DFT results

| compound | space group | experiment | theory | remark | cell volume per atom [Å³ per atom] |
|---|---|---|---|---|---|
| ordered Sn0.1Si0.4Ge0.5 | Cm, no. 8 | - | GFN1-xTB (tight binding) | - | 23.9 |
| Fe2Co3Al intermetallic | P4/mmm, no. 123 | - | EAM (force field) | - | 11.9 |
| W2MoSi5Ge | P1, no. 1 | - | PBE | - | 13.9 |
| C | R-3m, no. 166 | C (Fd-3m): volume = 5.67 Å³/atom (313 K, diffraction) | LDA | - | 8.8 |
| Ge2ZrTiO6 | I4mm, no. 107 | - | rSCAN | - | 13.3 |
| zinc-blende GaP | - | volume = 20.24 Å³/atom (diffraction) | optB88-vdW | - | 21.0 |
| NbSiC2 | P63mc, no. 186 | - | SevenNet-0 (machine-learned potential) | doubtful: it relaxed to a cell whose proportions differ from the given one's by over 8% | 12.1 |
| ZrSn3Se8 | P-3m1 | - | PET-OMat-S+D3(BJ) (machine-learned potential) | - | 25.5 |
| VCr3 | Fm-3m | - | PBEsol | - | 11.5 |
| ordered CdSe0.75S0.25 | Cm, no. 8 | - | PET-OMat-S (machine-learned potential) | - | 28.9 |
| cadmium mercury sulfide (Cd2HgS3) | Cmc21, no. 36 | - | PBE | - | 26.3 |
| Fe | Fm-3m, no. 225 | volume = 11.58 Å³/atom (diffraction) | WC | doubtful | 10.0 |
| zirconium ruthenium silicide (ZrRuSi2) | Pmc21, no. 26 | - | PET-OMat-S (machine-learned potential) | - | 16.0 |
| tungsten boride (W2B) | I4/mcm, no. 140 | volume = 12.26 Å³/atom (diffraction) | PBEsol | - | 12.1 |
| ordered HfGe0.5Si1.5 | C2, no. 5 | - | PET-OMat-S (machine-learned potential) | - | 16.7 |
| yttrium nickel silicide (YNi2Si2) | I4/mmm, no. 139 | volume = 14.97 Å³/atom (diffraction) | PBEsol | - | 14.6 |
| magnesium zinc telluride (MgZn2Te3) | P3m1, no. 156 | - | SevenNet-0 (machine-learned potential) | - | 31.1 |
| TiBr3Cl | C2, no. 5 | - | PBE+D3(BJ) | - | 28.1 |
| Hf2TiSi3O12 | P2, no. 3 | - | PBEsol | - | 15.6 |
| NbSSe | P63mc | - | PBE+D3(BJ) | - | 20.0 |
| magnesium cadmium zinc oxide (Mg2CdZn3O6) | R3, no. 146 | - | PBEsol | - | 12.5 |
| In4As2PSb | P-42m, no. 111 | - | LAK | - | 30.9 |
| MoCoNiCu intermetallic | I-4m2, no. 119 | - | PET-OMat-S (machine-learned potential) | - | 12.0 |
| BaHfSbBi | R3m | - | PET-OMat-S (machine-learned potential) | - | 33.5 |